Simulation summary

We ran HSE06 on ZrV3O9 (Cc) and found that its calculated energy gap is 2.03 eV.

When Bi₃Ga₅O₁₂ (Ia-3d) is calculated with HSE06, the calculated energy gap is 4.39 eV.

We ran r2SCAN on Fe₇Ti₅O₁₈ (P1) and found that its calculated energy gap is 0.22 eV.

We ran HSE06 on Y3IrO6 (R-3) and found that its calculated energy gap is 3.92 eV.

We ran r²SCAN+rVV10 on Ag₂HgSnTe₂S₂ (P1) and found that its calculated energy gap is 0.29 eV.

When BaTe₃ (P-42₁m) is calculated with HSE06, the calculated energy gap is 1.52 eV.

We ran r2SCAN on ZrPd₆Tl (P4/mmm) and found that its calculated energy gap is 0.00 eV.

In experiments on TaTe2 (C2/m), the band gap is 0 eV (metallic, no gap). We ran r²SCAN+rVV10 on 1T'-TaTe2 (C2/m) (no spin) and found that its calculated energy gap is 0.00 eV.